r2SCAN meta-GGA gives orthorhombic GdMn₂O₅ a volume of 11.1 Å³/atom. As measured, it has a volume of 11.14 Å³/atom (diffraction). r2SCAN+U+rVV10 predicts that GaMoF6 (R-3) has a density of 4.74 g/cm³ and an energy above competing phases of -6 meV/atom. r2SCAN meta-GGA gives the (0001) surface of Ta5Nb3O12 (P321) (remark: may be polar) a surface energy of 0.37 J/m2. r2SCAN meta-GGA predicts that Hf₇Ge₂N₁₀ (P3̄m1, no. 164) has a width of the clear window above the lowest plasmon of 0.27 eV, a width of the hyperbolic range of photon energy of 0.42 eV, a chroma C* of 45, a lightness L* of 93, a redness a* of -5 and a yellowness b* of 45. HSE06 hybrid DFT gives chalcopyrite-ordered InGaAs₂ a computed band gap of 0.86 eV. As measured, Ga0.5In0.5As (alloy) has a band gap of 0.8 eV (polycrystal, 100 K, direct, n = 5e16 to 2.5e18 cm-3, photoconductivity). r2SCAN meta-GGA gives Ca₆ZrO₈ (Fm3̄m, no. 225) a share of the positive part of the expansion at 300 K that modes with a negative Grüneisen parameter cancel, by r2SCAN of 0.00 % and a mean linear thermal expansion at 300 K in the full quasi-harmonic approximation by r2SCAN of 11.8 10⁻⁶/K. r2SCAN meta-GGA gives MgS (magnesium monosulfide) (P6₃/mmc, no. 194) a net magnetic moment of 0.00 μB/atom. r2SCAN+rVV10 predicts that HfP₂S₆ (R3, no. 146) has a computed least direct gap of 2.33 eV.